| Compound | Space group | Case | Theory | Result | measured |
|---|---|---|---|---|---|
| K2VF6 | Cmcm | - | PBE+U | calculated band gap on the k-point mesh, which may exceed the true gap (0 if below 0.1 eV) 2.08 eV | - |
| HfSnS2Se2 | Cm | - | optB88-vdW | volume 26 Å³/atom | - |
| Fe2MoO6 | P4_2/mnm | - | PBE+U | formation enthalpy -1.8 eV per atom | - |
| Nb4P2O | P-6m2 | - | optB88-vdW | volume 16 Å³/atom | - |
| antifluorite Na2Se | Fm-3m | +1% uniaxial strain along [001] | MS2 | volume 26 Å³/atom | unstrained Na2Se (Fm-3m): volume 26.31 Å³/atom (diffraction) |
| Mg2CdZnO4 | P3m1 | P3m1 order with 30% unlike pairs | HSE06@PBE | calculated VBM–CBM gap 2.2 eV | - |
| SrRh2 | Fd-3m | - | PET-MAD-S 1.6 (machine-learned potential) | volume 19 Å³/atom | - |
| GeSi9 | I-4 | -1.6% biaxial strain in the (001) plane | HSEsol | calculated minimum direct band gap 1.543 eV | - |
| Pb3Hf2SnO9 | Pm | - | HSE06 | calculated minimum direct band gap 4.023 eV | - |
| W2MoSi6 | I4/mmm | - | r2SCAN | a 3.211 Å; unit cell dimension c 23.42 Å; ρ 8.694 g/cc; average nearest-neighbor distance 2.587 Å | - |
| B2 HfRu | Pm-3m | - | PBEsol | bulk modulus 213 GPa | - |
| MoSe2 | - | ultrathin sheet | PBE0@PBE | calculated minimum direct band gap 2.742 eV | - |
| AlB3N4 | C2/m | ε_biax = +1% in the (001) plane | rVV10 | d_max from N to its first coordination shell 1.579 Å; εzz (z normal to the (001) plane) 0.394 % | - |
| Ru2CoNiSi8 | P2/m | at 3 GPa | PBE | d_max from Si to its first coordination shell 2.784 Å; change in cell volume -1.786 % | - |
| In2PBr | P-6m2 | - | PBEsol | me* 0.56 m_0 | - |
| CdIn2Se4 | P-42m | -3.6% uniaxial strain along [100], other dimensions held | PBE+D3(BJ) | calculated minimum direct band gap 0.972 eV | unstrained CdIn2Se4 (pseudocubic, P-42m): smallest direct gap 1.72 eV (300 K, optical) |